Calculated properties

* sudburyite (palladium antimonide) [P63/mmc, no. 194], (11-20) surface, 12.3 Å film: PBEsol surface energy 0.91 J/m2
* Zn2SSe(010) surface [Cm, no. 8], 9.7 Å film: PBEsol theoretical smallest direct gap 2.215 eV
* MgCd4Se3Te2(11-20) surface [R3m, no. 160], 8.8 Å film: PBEsol surface energy 0.30 J/m2
* BaSrCa2Nb4O12 [I4mm]: PBEsol density of states within about 0.4 eV of the Fermi level 0.241 states/eV per atom
* α-SnSe [Pnma], sheet, 2 layers: GLLB-SC mean electron mass 0.16 m_e
* Ta2SiS2 [R-3m, no. 166], atomically thin sheet, 2 layers: LDA work function 5.31 eV
* antiperovskite Mn3GaC: AM05 largest spin moment on one atom 1.417 μB; vs experiment: ordered moment 1.8 μB (cubic, for Mn, 4.2 K)
* WMoSe4 [P-6m2, no. 187], V_Se[0] (next to 3 W), under -1.6% of biaxial strain in the (0001) plane, 24-atom cell: HSE06@PBE theoretical widest gap near the Fermi level 1.219 eV, theoretical gap between filled and empty levels 1.219 eV; vs experiment: Mo0.5W0.5Se2 (monolayer, P63/mmc): optical gap 1.65 eV (monolayer, 12 K, photoluminescence)